{"compound": "GaAuSrBa", "space_group": "Amm2, no. 38", "method": "r2SCAN meta-GGA", "mean Bader charge on barium atoms [e]": 1.10, "mean Bader charge on strontium atoms [e]": 1.31, "mean Bader charge on gold atoms [e]": -1.55, "mean Bader charge on gallium atoms [e]": -0.85}
{"compound": "La3ZnO", "space_group": "Cmcm", "method": "r²SCAN+rVV10", "modulus of the oxygen nuclear quadrupole coupling e²Qq/h [MHz]": 0.163, "highest nuclear quadrupole resonance frequency of oxygen [MHz]": 0.049}
{"compound": "Al₂Pd₃Sr", "space_group": "P6/mmm, no. 191", "method": "r2SCAN meta-GGA", "imaginary part of the interband dielectric function at 0.5 eV": 47, "imaginary part of the interband dielectric function at 0.75 eV": 36, "imaginary part of the interband dielectric function at 1 eV": 37, "imaginary part of the interband dielectric function at 1.25 eV": 34, "imaginary part of the interband dielectric function at 1.5 eV": 19, "imaginary part of the interband dielectric function at 2 eV": 10}
{"compound": "KHoSiS4", "space_group": "P21", "method": "r2SCAN meta-GGA", "mh* along b [mₑ]": 0.99, "m*h (9° off [101̄]) [mₑ]": 2.7, "m*h (9° off [101]) [mₑ]": 9.1}
{"compound": "MnK₂CsCl₅", "space_group": "I4/mcm, no. 140", "method": "r²SCAN+U+rVV10", "magnetization M [Bohr magnetons per atom]": 0.00}
{"compound": "CoZnBiO₅", "space_group": "P2₁/c, no. 14", "method": "r²SCAN+U", "average volume per atom [Å3/atom]": 13.6}
{"compound": "UYRa₂O₆", "space_group": "I4/m, no. 87", "method": "r²SCAN+U", "electron effective mass [mₑ]": 4.20}
{"compound": "scheelite ThGeO₄", "experiment": "ThGeO4 (I41/amd): refractive index 1.954 (at 589 nm, along c, polarizing microscope)", "method": "r²SCAN shifted to the HSE06 gap", "long-wavelength refractive index": 1.94, "high-frequency relative permittivity": 3.78, "real refractive index (589 nm)": 1.97, "Δn (long-wavelength limit)": 0.000, "Δn(589 nm)": 0.001, "Abbe number (νd)": 51}